Task: estimate the DFT-HSE06 result for iron monoaluminide(001) surface (Imma, no. 74) (4.1 Å thick) (remark: doubtful: the cells may be in different spin or electronic states, so their differences needn't come from the stated change).
Answer: net magnetization 1.4 μB/atom

Q: What does DFT-r2SCAN give for RuCo3Ni3(11-20) surface (R3m, no. 160) (5.0 Å thick)?
A: The net magnetization is 1.2 μB/atom.

Q: What does DFT (LDA) give for NaCl-type cerium monoantimonide?
A: The net magnetization is 0.4 μB/atom.
In the lab, CeSb (Fm-3m) shows a saturation moment per atom of 1 μB (field-aligned paramagnetic phase above the 1/3 plateau, single crystal, SQUID magnetometry).

Task: estimate the vdW-DF-cx result for CoCu2Al3(11-20) surface (P3m1, no. 156) (8.2 Å thick).
Answer: net magnetization 0.1 μB/atom

Task: estimate the DFT-PBEsol result for a (100) film of RuAl8 (about 13 Å thick ({110} on the underlying cubic axes), with Co for the outermost Al).
Answer: net magnetization 0.1 μB/atom

Task: estimate the DFT-r2SCAN result for Cr3Pd7 (C2/m, no. 12) (remark: not the ground state).
Answer: net magnetization 1.1 μB/atom

Q: What does DFT-r2SCAN give for a thin (0001)-oriented layer of Li2NiO2 (roughly 10 Å in thickness, outermost Li sites occupied by Ag)?
A: The net magnetization is 0.4 μB/atom.

Q: What does DFT-r2SCAN give for HfFePtAl(110) surface (F-43m, no. 216) (10.9 Å thick)?
A: The net magnetization is 0.4 μB/atom.